Calculated properties

- ZnNbVO$_6$ in Cm, monoclinic, +1% uniaxial strain along [100]: mTASK calculated smallest direct gap 3.275 eV
- CdAlBSnO$_6$ in R3, rhombohedral: HSE calculated smallest direct gap 3.833 eV
- AgSbS$_{16}$F$_6$ in C2/c, monoclinic: DD-r²SCANH calculated smallest direct gap 4.630 eV
- C$_4$H$_3$OsO$_4$P in Cc, monoclinic: M06-2X calculated smallest direct gap 6.966 eV
- In$_6$AlP$_7$ in R3m, rhombohedral: PBEsol+D3(BJ) calculated smallest direct gap 0.906 eV
- α-HgS, +3% shear strain between [1-100] and [11-20]: GLLB-SC calculated smallest direct gap 2.875 eV [expt.: unstrained HgS (P3221): band gap 2.27 eV (roughly, an optical gap, at an unstated temperature)]
- PbGe$_4$SiN$_8$ in I$\bar{4}$, tetragonal, -0.8% uniaxial strain along [001]: GGA-PBEsol calculated smallest direct gap 1.250 eV
- CClN in Pmmn, orthorhombic, at 1.5 GPa: DD-r²SCANH calculated smallest direct gap 9.626 eV